Calculated properties

PET-OMat-S (machine-learned potential) predicts that ZrHfRu (space group I4mm) has a formation energy of -0.4 eV per atom.
HSEsol predicts that AuLi<sub>2</sub>Zn (space group F-43m) has a volume of 14 Å³ per atom.
HSE06 gives Cs<sub>2</sub>HfCl<sub>4</sub>Br<sub>2</sub> (space group C2/m) (biaxially strained by +1% in the (100) plane) a calculated band gap of 5.0 eV.
r²SCAN+D3(BJ)-ATM predicts that spinel MgV<sub>2</sub>O<sub>4</sub> (biaxially strained by +2% in the (001) plane) (remark: not the ground state) has a density of states within about 0.4 eV of the Fermi level of 0.408 states/eV per atom, a spin polarisation near the Fermi level of 99.62 %, a largest spin moment on one atom of 1.642 μB, an energy relative to the unstrained cell of -0.175 meV/atom and a mean in-plane stress, positive in tension of 0.262 GPa. In the lab, MgV2O4 (Fd-3m) shows an ordered moment of 0.47 μB (for V, the component along c, at a low temperature, by neutron diffraction, on a single crystal).